iron trigallide in P42/mnm | SCAN (remark: doubtful: it includes the strain energy of another functional's geometry) | formation energy -0.19 eV per atom [lab value: formation enthalpy = -99.2 kJ/mol, or -0.257 eV/atom (powder, 298 K, direct synthesis calorimetry)]
H8TiP2F6 in P-3m1 | HSE06+D3 | calculated band gap 7.14 eV
Ti4PbSiN2 in P-6m2 | DFT (PBEsol) | density of states within about 0.2 eV of the Fermi level 0.661 states/eV per atom | shear modulus (Hill average) 81.09 GPa | Young's modulus (Hill average) 208.2 GPa | elastic constant C11 248.5 GPa | elastic constant C12 109.3 GPa | elastic constant C13 114.8 GPa
CoTiO3 in R-3 | DFT (PBEsol) (remark: not the ground state) | net magnetic moment 0.00 μB per atom